Task: estimate the r2SCAN result for orthorhombic Li<sub>2</sub>Ga<sub>2</sub>O(BO<sub>3</sub>)<sub>2</sub> in #40.
Answer: formation energy -2.35 eV per atom

Task: estimate the r2SCAN result for orthorhombic LiBO<sub>2</sub> (lithium metaborate) in #33.
Answer: volume 9.4 Å³ per atom
As measured, LiBO2 (P21/c) has a volume of 9.26 Å³/atom (diffraction).

Task: estimate the r2SCAN result for Na2ThF6 in P321.
Answer: calculated band gap 7.34 eV

Task: estimate the r2SCAN+rVV10 result for LiTl3Cl4 in I-43m.
Answer: formation energy -1.40 eV per atom

Q: What does PBE give for orthorhombic GdScS<sub>3</sub> in #62?
A: The bulk modulus is 73 GPa.

Q: What does HSE06 give for rhombohedral Hf<sub>3</sub>GeO<sub>7</sub> in #160?
A: The calculated band gap is 4.44 eV.

Task: estimate the PBE result for K3Zn2F7 in I4/mmm.
Answer: formation energy -2.58 eV per atom

Q: What does r2SCAN+rVV10 give for AgInS2 in R-3m?
A: The calculated band gap is 0.36 eV.
In the lab, AgInS2 (phase not stated) shows a band gap of 1.9 eV (300 K, thermal gap).

Task: estimate the r2SCAN+U+rVV10 result for orthorhombic VF<sub>2</sub> (vanadium difluoride) in #60.
Answer: formation energy -2.99 eV per atom

Q: What does r2SCAN+rVV10 give for monoclinic Y<sub>3</sub>BiSe<sub>6</sub> in #6?
A: The net magnetic moment is 0.00 μB per atom.

Task: estimate the r2SCAN result for tetragonal LaRh<sub>4</sub>Be<sub>4</sub> in #86.
Answer: volume 14.1 Å³ per atom

Q: What does r2SCAN+rVV10 give for TlRa2Br5 in I4/mcm?
A: The volume is 35.6 Å³ per atom.

Task: estimate the PBE result for quaternary Heusler MnFeCoSi.
Answer: density 7.48 g/cm³, energy above competing phases 7 meV/atom, cohesive energy 4.97 eV/atom and states at Fermi level 0.41 per eV per atom

Q: What does r2SCAN+rVV10 give for CsRb3F4 in Pm-3m?
A: The density is 4.18 g/cm³, the energy above competing phases is 15 meV/atom and the cohesive energy is 3.75 eV/atom.

Q: What does the RPA on formation and cohesion (on PBE's orbitals) give for rhombohedral MgZrN<sub>2</sub> in #166?
A: The formation energy by the RPA is -1.50 eV per atom and the cohesive energy by the RPA is 5.72 eV per atom.

Task: estimate the HSE06 result for monoclinic Pr<sub>2</sub>CuGaO<sub>6</sub> in #14 (remark: 4f moments left out).
Answer: net magnetic moment 0.00 μB per atom

Q: What does PBE give for orthorhombic ordered Na<sub>0.75</sub>Li<sub>0.25</sub>Br in #36?
A: The formation energy is -1.56 eV per atom.

Q: What does an optimally tuned hybrid (PBE-based, with a spin-orbit correction) give for orthorhombic NaCa<sub>2</sub>LaS<sub>4</sub> in #65?
A: The calculated excess of the least direct gap over the band gap, by the optimally tuned hybrid is 0.06 eV.

Q: What does r2SCAN give for orthorhombic Pb<sub>2</sub>OIF in #67?
A: The volume is 24.1 Å³ per atom.

Q: What does r2SCAN give for tetragonal La<sub>5</sub>P<sub>2</sub>S<sub>3</sub> in #139?
A: The volume is 26.5 Å³ per atom.

Q: What does a test of r2SCAN's magnetic order (no splitting calculated) give for CuSiO3 in Pmma?
A: The mean altermagnetic splitting in HSE06 is 0.000 eV.

Q: What does r2SCAN+rVV10 give for orthorhombic Ba<sub>2</sub>AgBSe<sub>4</sub> in #70?
A: The net magnetic moment is 0.00 μB per atom.

Q: What does HSE06 give for tetragonal K<sub>2</sub>CoH<sub>7</sub> in #102?
A: The calculated least direct gap is 4.69 eV.

Task: estimate the r2SCAN result for La2NiPdO6 in P21/c.
Answer: calculated band gap 1.23 eV